First-principles data

| Crystal | Symmetry | System | Theory | Remark | Volume [Å³/atom] | expt. |
|---|---|---|---|---|---|---|
| cubic double perovskite MgSr2TeO6 | Fm-3m | - | PBE | - | 13 | - |
| sodium thallide | I4_1/amd | - | PET-MAD-S 1.6 (machine-learned potential) | doubtful | 26 | NaTl (Fd-3m): volume = 26.19 Å³/atom (diffraction) |
| SnPbSeTe | P2_1/m | (100) plane strained biaxially by -1.2% | LDA | - | 28 | - |
| ordered Zr0.25Ti0.75O2 | Immm | (001) plane strained biaxially by +1% | GFN1-xTB (tight binding) | - | 10 | - |
| PbAl | R-3m | - | PBE | - | 26 | - |
| As2AlB3N6 | P3m1 | - | PBE+D3(BJ) | - | 11 | - |
| PdPtNi6 | Pmm2 | - | PBEsol | - | 12 | - |
| cubic lanthanum aluminum oxide | - | under an applied pressure of 3 GPa | PBEsol+D3 | - | 11 | LaAlO3 (Pm-3m) at ambient pressure: volume = 11.08 Å³/atom (diffraction) |
| BaCd2Sb2 | Cmc2_1 | - | PBEsol | - | 30 | - |
| NbMoO5 | I4mm | - | MACE-MPA-0 (machine-learned potential) | - | 19 | - |
| copper indium oxide | P3m1 | - | PBEsol | - | 13 | CuInO2 (R-3m): volume = 13.60 Å³/atom (diffraction) |
| SrTiO2Se | Pmm2 | at 2.5 GPa | LDA | - | 16 | - |
| MnCu7As4 | Amm2 | - | PBE | - | 15 | - |
| FePtP | P-62m | - | SevenNet-l3i5 (machine-learned potential) | - | 14 | - |
| rhodium sesquisulfide | R-3c | under an applied pressure of 1.5 GPa | PBE | - | 16 | Rh2S3 (Pbcn) at ambient pressure: volume = 15.54 Å³/atom (diffraction) |
| ScNbPSe2 | R3m | - | PBE+D3(BJ) | - | 20 | - |
| HfSnO4 | Cmmm | uniaxially strained by -1.5% along [010] | LDA | - | 12 | - |
| Ti2Co2GeSi | P-6 | +3% uniaxial strain along [0001] | PET-OMat-S (machine-learned potential) | - | 14 | - |
| TiMoN2 | P-6m2 | (0001) plane strained biaxially by -1.5% | r2SCAN | - | 10 | - |
| NbMoCu6 | P-6m2 | - | PBEsol | - | 13 | - |
| Hf4Al2CN | P-3m1 | - | WC | - | 16 | - |
| tantalum monophosphide | I4_1md | uniaxially strained by -3% along [100] | PBEsol | - | 15 | - |
| fluorite-type cobalt disilicide | Fm-3m | (001) plane strained biaxially by -1.2% | GFN1-xTB (tight binding) | - | 14 | unstrained CoSi2 (Fm-3m): volume = 12.87 Å³/atom (diffraction) |
| ordered SrTi0.5Zr0.5O3 | P4/mmm | - | PBE | - | 14 | - |
| elemental iron | I4/mmm | (110) plane strained biaxially by -3.6% | PBEsol | - | 10 | unstrained Fe (Im-3m): volume = 11.78 Å³/atom (298 K, diffraction) |
| In5AlN6 | P3m1 | - | GFN1-xTB (tight binding) | - | 17 | - |
| Ge2SiC | P3m1 | - | LDA | - | 16 | - |
| ordered BaZr0.5Ti0.5O3 | Amm2 | (001) plane strained biaxially by -3% | PBEsol | - | 13 | - |
| CaY2Ge2 | P4/mbm | - | PBE | - | 25 | - |
| KLaTi2O6 | Pmm2 | uniaxially strained by -1.2% along [001] | PET-OMAD-S (machine-learned potential) | - | 12 | - |
| ordered MoS1.75Se0.25 | P3m1 | under an applied pressure of 3 GPa | PBE+D3(BJ) | - | 17 | - |
| BaI2 | Fm-3m | - | PBE | - | 49 | BaI2 (Pnma): volume = 42.18 Å³/atom (diffraction) |